- KIO2F2 (potassium difluoroiodate) in Pca21, orthorhombic: r2SCAN+rVV10 mean atomic volume 16.7 A^3/atom; vs experiment: volume 17.53 Å³/atom (diffraction)
- ordered SrPbBr0.5Cl3.5 in Pm, monoclinic: r2SCAN+rVV10 mean atomic volume 26.3 A^3/atom
- GeTe3I2 in P-3m1: rev-vdW-DF2 mean atomic volume 35.1 A^3/atom
- ScInS2Cl2 in Pmmn, orthorhombic: r²SCAN mean atomic volume 24.6 A^3/atom